Task: estimate the DD-r2SCANH result for rhombohedral CdSnO3 [R-3c] (-2% (0001) biaxial strain).
Answer: calculated smallest direct gap 3.362 eV and median energy of the optical transitions 11.19 eV
Experimentally, unstrained CdSnO3 (Pnma) has a band gap of 3.0 eV (powder).

Q: What does HSE06+D3(BJ) give for monoclinic C6H8O2 [C2/c] (under 4 GPa)?
A: The calculated smallest direct gap is 3.437 eV.

Q: What does HISS give for triclinic C18H4F4N4S4 [P-1] (under 4.5 GPa)?
A: The calculated smallest direct gap is 2.319 eV and the hole mass (harmonic mean over directions) is 1.195 m_e.

Task: estimate the rVV10 result for monoclinic C6H8I2N2Ni [P2/c].
Answer: calculated smallest direct gap 0.728 eV

Q: What does r2SCAN+rVV10 give for orthorhombic C2H6Br5SeTa [Cmc21] (+1.6% (100) biaxial strain)?
A: The calculated smallest direct gap is 2.283 eV.

Task: estimate the M05-2X result for tetragonal AuGaS2 [P42/m] (lattice parameters set to AuAlS2 values).
Answer: calculated smallest direct gap 6.870 eV

Q: What does LC-ωPBE give for monoclinic Sc8Te3Se9 [C2] (+4.5% (010) biaxial strain)?
A: The calculated smallest direct gap is 5.801 eV.

Q: What does M08-SO give for HgCdSTe [R3m] (+1% biaxial strain in the (0001) plane)?
A: The calculated smallest direct gap is 1.599 eV.

Q: What does HSE12s give for trigonal MgBe2Zn3Te6 [P3m1]?
A: The calculated smallest direct gap is 2.662 eV.

Task: estimate the GGA-PBEsol result for orthorhombic PbGa2Se2Te2 [Cccm] (lattice parameters set to BaGa2Se2Te2 values).
Answer: calculated smallest direct gap 1.205 eV

Q: What does r2SCAN+D3(BJ) give for Hf2S2SeTe [Cm] (at 1 GPa)?
A: The calculated smallest direct gap is 0.380 eV.

Q: What does evGW@r2SCAN give for Mg2CdZnO4 [P3m1] (+2.4% biaxial strain in the (0001) plane, other dimensions held)?
A: The calculated smallest direct gap is 2.888 eV.

Task: estimate the HSE06+D3 result for triclinic C3H7PO2 [P-1].
Answer: calculated smallest direct gap 5.731 eV

Q: What does TASK give for triclinic C8H8OS2 [P-1] (remark: doubtful: the cell may not be fully relaxed)?
A: The calculated smallest direct gap is 2.471 eV.

Q: What does rVV10 give for monoclinic C10H6In2F4N4 [C2/m]?
A: The calculated smallest direct gap is 2.735 eV.

Task: estimate the r2SCAN+rVV10 result for monoclinic MgZnGeO4 [Cm] (lattice parameters set to MgZnHfO4 values) (remark: doubtful: a control may not isolate what it is meant to, or may not be quite as described).
Answer: calculated smallest direct gap 1.726 eV

Task: estimate the HSE06+D3 result for triclinic C52H32N6 [P-1].
Answer: calculated smallest direct gap 2.397 eV

Q: What does evGW0@r2SCAN give for trigonal ScGe2SbTe5 [P3m1]?
A: The calculated smallest direct gap is 0.590 eV.

Q: What does HSE06 give for orthorhombic Cd3GeS3Te [Amm2] (-1.5% (001) biaxial strain)?
A: The calculated smallest direct gap is 2.071 eV, the hole mass (harmonic mean over directions) is 0.603 m_e, the energy relative to the unstrained cell is 1.446 meV/atom and the mean in-plane stress, positive in tension is -0.785 GPa.

Q: What does HSE06 give for monoclinic Ba2Sr2SnGeS8 [Pm]?
A: The calculated smallest direct gap is 3.538 eV.

Q: What does HSE06 give for tetragonal Mg2ZnGe2O7 [P-421m]?
A: The calculated smallest direct gap is 4.149 eV.

Task: estimate the HSE06 result for In7P3As3Sb [Imm2] (+2.25% shear strain between [100] and [001]).
Answer: calculated smallest direct gap 0.496 eV

Task: estimate the HSE06 result for tetragonal Ga2Se2Te [I41md] (-0.75% (001) biaxial strain).
Answer: calculated smallest direct gap 2.681 eV, hole mass (harmonic mean over directions) 0.475 m_e, energy relative to the unstrained cell 0.474 meV/atom and mean in-plane stress, positive in tension -0.486 GPa

Q: What does DD-PBE0 give for tetragonal Tl2ZnF4 [I4/mmm]?
A: The calculated smallest direct gap is 5.832 eV.